Calculated properties

hybrid DFT (HSE06) run on Cr3Mg4Al4 (Cm) finished: maximum site-projected spin moment = 3.982 μB
DFT (LDA) run on C₆H₈Cl₆Cu₂N₄ (P-1, no. 2), (001) in-plane biaxial strain of -2.4%, no out-of-plane cell relaxation (remark: not the ground state) finished: maximum site-projected spin moment = 0.049 μB
PBEsol+U run on hübnerite (WMnO₄) finished: maximum site-projected spin moment = 4.108 μB [measured: ordered moment 4.42 μB (for Mn)]
MS-B86bl run on FePd3B4 (Pmm2), spins up-up-down finished: maximum site-projected spin moment = 1.814 μB
OFR2 run on double perovskite IrCaSr₂O₆ (remark: not the ground state; doubtful: differences from other cells or methods may come from unequal k-meshes, smearings or other settings) finished: maximum site-projected spin moment = 1.480 μB [measured: ordered moment 1.33 μB (powder, for Ir, neutron diffraction)]
LAK run on AlCrLa₂O₆ (P4/mmm, no. 123) (remark: not the ground state) finished: maximum site-projected spin moment = 2.756 μB
hybrid DFT (HSE06) run on TiMo2S6 (P-31m), on the lattice of TiSn2S6 finished: maximum site-projected spin moment = 1.949 μB
r²SCAN+rVV10 run on FeCuBr₂I₂ (P1, no. 1) finished: maximum site-projected spin moment = 3.727 μB